Simulation summary

| Formula | Symmetry | System | Functional | Remark | Result | observed |
|---|---|---|---|---|---|---|
| SnV6O12 | R-3, No. 148 | tin-119 Mössbauer spectra | DFT-r2SCAN | - | isomeric shift of Sn referred to CaSnO3 or SnO2 0.08 mm/s; electric quadrupole splitting at the tin nucleus -0.72 mm/s; V_zz(Sn) 8.72 ×10²¹ V/m²; η of the EFG at Sn 0.00 | - |
| La14ScAl | P4/mmm, No. 123 | - | DFT-r2SCAN | - | Bader volume averaged over La sites 34.8 Å³; Bader volume averaged over Sc sites 27.2 Å³; Bader volume averaged over Al sites 37.2 Å³ | - |
| Sc4TiZn5 | P4/mmm, No. 123 | - | DFT-r2SCAN | - | ⟨μ_spin(Ti)⟩ including induced moments 1.25 μ_B | - |
| LiHgZn2F8 | Cmmm, No. 65 | - | DFT-HSE06 | - | calculated direct gap E_g^dir 1.42 eV; calculated band gap including spin-orbit coupling 1.41 eV | - |
| Sr3Mg2In3 | Immm, No. 71 | - | DFT-r2SCAN | - | Bader volume averaged over Sr sites 22.0 Å³; Bader volume averaged over Mg sites 12.7 Å³; Bader volume averaged over In sites 49.6 Å³ | - |
| Hf2WAu | P4/mmm, No. 123 | - | DFT-r2SCAN | - | interband imaginary permittivity ε″ at 3 eV 16; interband imaginary permittivity ε″ at 5 eV 11 | - |
| MnMo2F12 | P-1, No. 2 | - | r2SCAN+U+rVV10 | - | bulk modulus K 21 GPa | - |
| Ba4Ge5Si2 | P2/m, No. 10 | - | DFT-r2SCAN | - | plasma energy 2.43 eV; rms band velocity at the Fermi level 4.10 ×10⁵ m/s; product of resistivity and mean free path 36.9 ×10⁻¹⁶ Ω m²; lowest Drude plasma frequency 2.17 eV; maximum plasma energy ħω_p 2.82 eV; resistivity × MFP along the best axis 28.2 ×10⁻¹⁶ Ω m² | - |
| C12H12BrP | C2/m, No. 12 | - | r2SCAN+rVV10 shifted to the HSE06 gap | - | principal refractive index at 589 nm (axis inclined 4° to c) 1.74; principal refractive index at 589 nm (axis close to the bc-plane normal) 1.90; index of refraction along b at a wavelength of 589 nm 1.98 | - |
| Co2IrAl3 | P4/mmm, No. 123 | - | DFT-r2SCAN | - | cell volume per atom 12.1 A^3/atom | - |
| orthorhombic barium digermanide | - | - | DFT-r2SCAN | - | Bader partial charge averaged over Ba sites 1.33 e; Bader partial charge averaged over Ge sites -0.67 e | - |
| Na2MnU2(C2O4)6·4H2O | P-1 | - | r2SCAN+U | - | E_above_hull 46 meV atom⁻¹; D_calc 3.32 g cm⁻³ | - |
| CsIn3F10 | Pmma, No. 51 | - | DFT-r2SCAN | - | second-order elastic constant C11 103 GPa; second-order elastic constant C12 -0.1 GPa; second-order elastic constant C13 -7.2 GPa; second-order elastic constant C22 181 GPa; second-order elastic constant C23 52.6 GPa; second-order elastic constant C33 97.8 GPa | - |
| Ca2Pt2Ga | C2/c, No. 15 | - | DFT-r2SCAN | - | second-order elastic constant C44 30.4 GPa; second-order elastic constant C55 43.2 GPa; second-order elastic constant C66 46.5 GPa; second-order elastic constant C15 -16.1 GPa; second-order elastic constant C25 4.6 GPa; second-order elastic constant C35 -14.4 GPa | - |
| C16H24CaN6O10S4 | P-1, No. 2 | - | r2SCAN+rVV10 | - | V_zz(Ca) 2.40 ×10²¹ V/m²; η of the EFG at Ca 0.79; absolute value of eQV_zz/h at the calcium nucleus 2.36 MHz; max. NQR freq. (Ca) 0.473 MHz | - |
| BaNiPu2N4 | Cmcm, No. 63 | - | DFT-r2SCAN | - | Bader partial charge averaged over Ba sites 1.38 e; Bader partial charge averaged over Ni sites 0.63 e; Bader partial charge averaged over Pu sites 1.99 e; Bader partial charge averaged over N sites -1.50 e | - |
| ScNb3Sn2C2 | P3m1, No. 156 | - | DFT-r2SCAN | - | Sc 3d electron count per atom (filled states) 1.9; occupied Sc 3d band center relative to the Fermi level -2.65 eV; Nb 4d electron count per atom (filled states) 4.1; occupied Nb 4d band center relative to the Fermi level -3.20 eV; Sn 5s electron count per atom (filled states) 1.4; occupied Sn 5s band center relative to the Fermi level -7.85 eV | - |
| T2-phase Nb5GeB2 | - | - | DFT-r2SCAN | - | bulk modulus K 221 GPa | - |
| Na2(O2)Cl | C2/m | - | DFT-r2SCAN | - | absolute value of eQV_zz/h at the chlorine nucleus 1.37 MHz; max. NQR freq. (Cl) 0.703 MHz; V_zz(O) -25.2 ×10²¹ V/m²; η of the EFG at O 0.85; absolute value of eQV_zz/h at the oxygen nucleus 15.6 MHz; max. NQR freq. (O) 4.22 MHz | - |
| Ba2InAlSe5 | Cmc21, No. 36 | - | r2SCAN+rVV10 | - | ΔE(VB1–VB2) 0.00 eV | - |
| ErCrTeO6 | P-31c | - | r2SCAN+U shifted to the HSE06 gap | 4f levels left out | direct absorption onset at α = 1 μm⁻¹ 4.81 eV; calculated E_onset − E_g 0.34 eV; direct absorption onset at α = 10 μm⁻¹ 4.98 eV; linear absorption coefficient (direct transitions, 589 nm) 0.00 per μm; photovoltaic efficiency limit of a 0.5 μm film from direct optical transitions 0.0 % | - |
| AgAs3O8 | C2/m, No. 12 | - | DFT-HSE06 | - | calculated direct gap E_g^dir 2.33 eV; calculated band gap including spin-orbit coupling 2.26 eV | - |
| ZrSnSe3 | Pnma, No. 62 | - | r2SCAN+rVV10 | - | a-axis hole mass m_h,a 0.43 m_0; hole mass along the b-axis 0.65 m_0; hole mass parallel to the c-axis 2.0 m_0 | - |
| NaC2O3N2H3 | P21/m, No. 11 | - | DFT-r2SCAN | - | cell volume per atom 10.0 A^3/atom | volume = 10.03 Å³/atom (150 K, diffraction) |
| Mg14ZrZn | P-6m2, No. 187 | - | DFT-r2SCAN | - | (ρλ)_max (worst transport axis) 27.1 ×10⁻¹⁶ Ω m² | - |
| MgPtSi | Pnma | - | DFT-r2SCAN | - | cell volume per atom 16.0 A^3/atom | - |
| ErNiSn | Pnma, No. 62 | - | DFT-r2SCAN | - | second-order elastic constant C11 163 GPa; second-order elastic constant C12 48.0 GPa; second-order elastic constant C13 65.5 GPa; second-order elastic constant C22 163 GPa; second-order elastic constant C23 105 GPa; second-order elastic constant C33 162 GPa | - |
| CaMnOS | Cmc21, No. 36 | - | r2SCAN shifted to the HSE06 gap | - | refractive index in the long-wavelength limit 2.11; optical permittivity ε_opt 4.45; n at 589 nm 2.19; birefringence in the long-wavelength limit 0.107; birefringence (λ = 589 nm) 0.133; Abbe number 18 | - |
| Cs2Ag2TiS4 | P42/mcm, No. 132 | - | r2SCAN+rVV10 | - | absolute value of eQV_zz/h at the sulfur nucleus 7.78 MHz; max. NQR freq. (S) 4.08 MHz | - |
| MgInGaS4 | I-4, No. 82 | - | DFT-r2SCAN | - | second-order elastic constant C16 3.2 GPa | - |
| Mg2NiO3 | Immm, No. 71 | - | r2SCAN+U | - | absolute value of eQV_zz/h at the nickel nucleus 0.748 MHz; max. NQR freq. (Ni) 0.406 MHz | - |
| Sb3AsTe3 | R-3m | - | r2SCAN+rVV10 | metallic, and in good metals electrons carry most of the heat | Pugh's ratio B/G 1.64; P-wave velocity V_P 3.20 km/s; transverse sound velocity 1.86 km/s; mean sound velocity v_m 2.06 km/s; θ_Debye 196 K; lower limit of lattice thermal conductivity 0.39 W/m-K | - |